DFT results

When Sm₅Ga₃ in #130 is calculated with r²SCAN, the plasma frequency is 1.58 eV, the rms Fermi velocity is 1.93 ×10⁵ m/s, the resistivity times mean free path is 40.9 ×10⁻¹⁶ Ω m², the lowest plasma frequency is 1.54 eV, the highest plasma frequency is 1.60 eV and the resistivity times mean free path along best axis is 38.3 ×10⁻¹⁶ Ω m².
We ran r2SCAN+rVV10 on FrLiMnSe2 in I-4m2 and found that its formation energy is -1.32 eV per atom.
When Er₂Al in #62 is calculated with r²SCAN, the elastic constant (C11) is 102 GPa, the elastic constant (C12) is 31.5 GPa, the elastic constant (C13) is 31.6 GPa, the elastic constant (C22) is 112 GPa, the elastic constant (C23) is 56.5 GPa and the elastic constant (C33) is 95.1 GPa.
We ran r²SCAN on VNiAl₂ in #123 and found that its field gradient Vzz (V) is -0.66 ×10²¹ V/m², its field gradient's asymmetry (V) is 0.00, its quadrupole coupling size (V) is 0.829 MHz, its highest NQR line (V) is 0.178 MHz, its field gradient Vzz (Ni) is 3.18 ×10²¹ V/m² and its field gradient's asymmetry (Ni) is 0.00.
When SrSnS₂ in #8 is calculated with r2SCAN+rVV10, the distance to the next valence band is 2.49 eV.
We ran r²SCAN on MoRu in #65 and found that its states at the Fermi level per eV per atom of its element (Mo 4d) is 0.48 and its states at the Fermi level per eV per atom of its element (Ru 4d) is 0.34.
When Rb2ZrTe3 in P21/c is calculated with r2SCAN+rVV10, the band centre from the valence band top (filled shells, Te 5p) is -1.66 eV.
We ran r2SCAN+rVV10 on RaInSb in #62 and found that its field gradient Vzz (Ra) is 14.7 ×10²¹ V/m², its field gradient's asymmetry (Ra) is 0.11, its field gradient Vzz (In) is 8.68 ×10²¹ V/m², its field gradient's asymmetry (In) is 0.17, its quadrupole coupling size (In) is 162 MHz and its highest NQR line (In) is 26.9 MHz.
We ran r²SCAN on SrCo₃P₂ in #12 and found that its bulk modulus is 91 GPa.
We ran HSE06 on ZnNiRhO₄ in #74 and found that its calculated gap of one spin is 3.21 eV.
When SrCu2F8 in C2/m is calculated with r2SCAN+rVV10, the shear modulus is 9.5 GPa, the Young's modulus is 25.4 GPa, the Poisson ratio is 0.34, the density is 4.04 g/cm³, the hydrostatic bulk modulus is 8.8 GPa and the universal anisotropy index is 17.
We ran r²SCAN on AgAsOS in #4 and found that its bulk modulus is 21 GPa.
We ran r²SCAN on NbIn₂ in #123 and found that its absorption of a small sphere in water (400 to 700 nm) is 9.9 μm²/μm³ and its absorption of a small sphere in water (700 to 1350 nm) is 6.7 μm²/μm³.
We ran r²SCAN on Ta₂Nb₃B₆ in #65 and found that its elastic constant (C11) is 579 GPa, its elastic constant (C12) is 130 GPa, its elastic constant (C13) is 179 GPa, its elastic constant (C22) is 590 GPa, its elastic constant (C23) is 161 GPa and its elastic constant (C33) is 509 GPa.
When YPt4Au in F-43m is calculated with r²SCAN, the electrons per atom (filled shells, Y 4d) is 2.1, the band centre from the Fermi level (filled shells, Y 4d) is -2.94 eV, the electrons per atom (filled shells, Pt 5d) is 9.0, the band centre from the Fermi level (filled shells, Pt 5d) is -3.18 eV, the electrons per atom (filled shells, Au 5d) is 9.7 and the band centre from the Fermi level (filled shells, Au 5d) is -3.72 eV.
When sodium cyanide phase III is calculated with r²SCAN, the nearest neighbours (C–N) is 1.17 Å and the nearest neighbours (Na–N) is 2.48 Å.
When C₅H₉GdN₂O₈ in #20 is calculated with r2SCAN+rVV10, the log moment slope with log volume is 0.00 and the hydrostatic bulk modulus is 37.0 GPa.
When Rb₃IO₅ in #63 is calculated with r²SCAN, the electron effective mass is 0.63 electron masses.
We ran r2SCAN+rVV10 on Ag₃VSe₄ in #31 and found that its electron effective mass is 2.30 electron masses.
When Ca₂LaSi₄ in #71 is calculated with r²SCAN, the states at the Fermi level is 0.41 per eV per atom.
We ran r²SCAN on YRuZn in #62 and found that its interband ε2 (0.5 eV) is 71, its interband ε2 (0.75 eV) is 59, its interband ε2 (1 eV) is 44, its interband ε2 (1.25 eV) is 36, its interband ε2 (1.5 eV) is 33 and its interband ε2 (2 eV) is 27.
We ran r²SCAN on Ta₄W₃Ir in #47 and found that its elastic constant (C11) is 404 GPa, its elastic constant (C12) is 201 GPa, its elastic constant (C13) is 193 GPa, its elastic constant (C22) is 406 GPa, its elastic constant (C23) is 198 GPa and its elastic constant (C33) is 420 GPa.
When MgGe4V2O12 in P1 is calculated with r2SCAN+U, the magnetic moment is 0.00 μB per atom.
We ran r2SCAN+rVV10 on C16H13BrO2S in P-1 and found that its quadrupole coupling size (Br) is 553 MHz and its highest NQR line (Br) is 277 MHz.
When VRu₃ in #25 is calculated with r²SCAN, the resistivity times mean free path along worst axis is 10.6 ×10⁻¹⁶ Ω m².
When ThPtSn in #216 is calculated with r²SCAN, the bulk modulus is 117 GPa.
When BaMg2Bi2 in Fddd is calculated with r2SCAN+rVV10, the volume is 34.7 Å³ per atom. In experiments on BaMg2Bi2 (P-3m1), the volume is 33.63 Å³/atom (diffraction).
We ran r²SCAN on Cs₂Hg₅ in #12 and found that its unscreened plasma energy of free electrons is 2.69 eV, its least unscreened plasma energy over polarisations is 2.24 eV, its lowest plasmon is 6.47 eV, its sunlight absorbed by an opaque piece is 57 %, its daylight through a 10 nm film is 50 % and its width of hyperbolic range is 0.00 eV.
When Sr₂ZnCoO₂Se₂ in #156 is calculated with r2SCAN shifted to the HSE06 gap, the onset of direct absorption at 1 per μm is 3.24 eV, the calculated onset above band gap is 0.02 eV, the onset of direct absorption at 10 per μm is 3.75 eV, the direct absorption at 589 nm is 0.00 per μm and the efficiency of an ideal solar cell 0.5 μm thick by direct absorption is 2.5 %.
We ran r²SCAN on AcCuTeO₆ in #149 and found that its magnetic moment is 0.00 μB per atom.
We ran r²SCAN on Zr₄V₄Ni₃Ru in #38 and found that its states at the Fermi level is 0.78 per eV per atom.
We ran r2SCAN+U shifted to the HSE06 gap on Cs₂UOCl₅ in #107 and found that its refractive index at long wavelengths is 1.68, its electronic permittivity is 2.82, its refractive index at 589 nm is 1.70, its birefringence at long wavelengths is 0.024, its birefringence at 589 nm is 0.022 and its Abbe number is 38.